1. BaCuVS₄ [I4̄, tetragonal]: PBE density ρ 3.90 g/cm^3, energy above the convex hull of competing phases -37 meV atom⁻¹, cohesive energy of the solid 4.44 eV/atom
2. OsV₂O₆ [P4̄2₁m, tetragonal]: r²SCAN cell volume per atom 10 Å³/atom
3. CrSbO₄ (chromium antimonate) [I4₁md, tetragonal]: r²SCAN+U maximum altermagnetic spin splitting 0.40 eV, average altermagnetic spin splitting 0.073 eV, altermagnetic (AM) stabilisation energy ΔE = min(E_non-AM) − min(EAM) 3.1 meV per magnetic atom
4. Na₅Sc₃Zr₂Se₁₀ [C2/m, monoclinic], spin polarization neglected: r²SCAN+rVV10 calculated band-gap energy 0.0 eV
5. SrBr (strontium monobromide) [Fm3̄m, cubic]: PBE density ρ 4.14 g/cm^3, energy above the convex hull of competing phases 282 meV atom⁻¹, cohesive energy of the solid 2.83 eV/atom, DOS at EF 0.76 per eV per atom
6. LiZn₂V₃O₈ [C2/m, monoclinic]: r²SCAN+U heat of formation -2.3 eV/atom
7. Tl2LuCl5 [P21/m]: r²SCAN+rVV10 cell volume per atom 30 Å³/atom
8. (POCl₃)(P₄O₉) [Cm, monoclinic]: r²SCAN+D4 cell volume per atom 18 Å³/atom
9. GeSb₂Te₄ (GST124) [R3m, rhombohedral]: r²SCAN+rVV10 total magnetic moment per atom 0.0 μB/atom
10. BaHg₂F₆ [P6̄, hexagonal]: r²SCAN cell volume per atom 14 Å³/atom
11. Ir₂CoGe [I4/mmm, tetragonal]: r²SCAN heat of formation -0.1 eV/atom
12. CeAcSc₂O₆ [Pmc2₁, orthorhombic]: r²SCAN+U density ρ 6.78 g/cm^3, energy above the convex hull of competing phases 7 meV atom⁻¹
13. Cs₂MnF₆ (cesium hexafluoromanganate(IV)) [Fm3̄m, cubic]: r²SCAN+U calculated minimum direct band gap 4.14 eV
14. LaTiOsO₆ [P2/m, monoclinic]: r²SCAN largest site-resolved magnetic moment 1.06 Bohr magnetons, saturation magnetisation μ_0M_s 0.00 T, FM stabilisation energy against the most favourable competing order -98 meV per magnetic atom
15. Li₃CuCr₈Se₁₆ [P4̄m2, tetragonal]: r²SCAN largest site-resolved magnetic moment 2.86 Bohr magnetons, saturation magnetisation μ_0M_s 0.42 T, abs(P(EF)) 51 %, FM stabilisation energy against the most favourable competing order 53 meV per magnetic atom
16. delafossite silver nickelate [R3̄m, rhombohedral]: r²SCAN+U largest site-resolved magnetic moment 1.26 Bohr magnetons, saturation magnetisation μ_0M_s 0.25 T, abs(P(EF)) 100 %, FM stabilisation energy against the most favourable competing order 21 meV per magnetic atom [measured: AgNiO2 (2H delafossite, charge-ordered tripled cell, P6322): ordered moment 1.552 μB (for Ni, 4 K, neutron powder diffraction)]
17. Na5InO4 [P-42m]: HSE06 calculated minimum direct band gap 3.07 eV
18. SmCrTeO₆ [P3̄1c, trigonal]: r²SCAN+U (remark: 4f moments left out) largest site-resolved magnetic moment 2.43 Bohr magnetons, saturation magnetisation μ_0M_s 0.00 T, FM stabilisation energy against the most favourable competing order -5 meV per magnetic atom
19. Fe(IO₃)₃ (iron(III) iodate) [P6₃, hexagonal]: r²SCAN density ρ 4.93 g/cm^3, energy above the convex hull of competing phases -39 meV atom⁻¹, cohesive energy of the solid 3.16 eV/atom [measured: Fe(IO3)3 (phase not stated): density 4.8 g/cm³ (293 K)]
20. Cs₃CuF₅ [C2/c, monoclinic]: r²SCAN largest site-resolved magnetic moment 0.70 Bohr magnetons, saturation magnetisation μ_0M_s 0.00 T, FM stabilisation energy against the most favourable competing order -31 meV per magnetic atom
21. Rb₂CoO₃ [Cmme, orthorhombic]: HSE06 calculated band-gap energy 3.1 eV
22. BeCo₂O₄ [Fd3̄m, cubic]: HSE06 calculated minimum direct band gap 4.07 eV
23. AgBiW₂O₈ (silver bismuth tungstate) [I4̄, tetragonal]: HSE06 calculated band-gap energy 4.0 eV
24. Cr₂CBr₂ [P3̄m1, trigonal]: r²SCAN+rVV10 total magnetic moment per atom 0.0 μB/atom
25. NiPdF₄ [P4̄2₁m, tetragonal]: r²SCAN+U shear modulus 24 GPa, modulus of elasticity in tension 68 GPa
26. PrCoSi3 [I4mm]: PBE (remark: 4f moments left out) total magnetic moment per atom 0.0 μB/atom
27. NiRuCl6 [R-3]: r²SCAN+U total magnetic moment per atom 0.0 μB/atom
28. Na2V2As2O [I4/mmm]: r²SCAN cell volume per atom 17 Å³/atom
29. B2 NdCd: r²SCAN heat of formation -0.4 eV/atom
30. Ba₃BN₃ [P4/mmm, tetragonal]: r²SCAN+rVV10 heat of formation -1.1 eV/atom
31. Al₃AsP₂ [Cmc2₁, orthorhombic]: G0W0 with the Wannier-Mott model (from r²SCAN) energy of the lowest-lying direct excitonic state at the G₀W₀+BSE level 3.18 eV
32. La₃MnPO₃Te [P4/nmm, tetragonal]: r²SCAN cell volume per atom 21 Å³/atom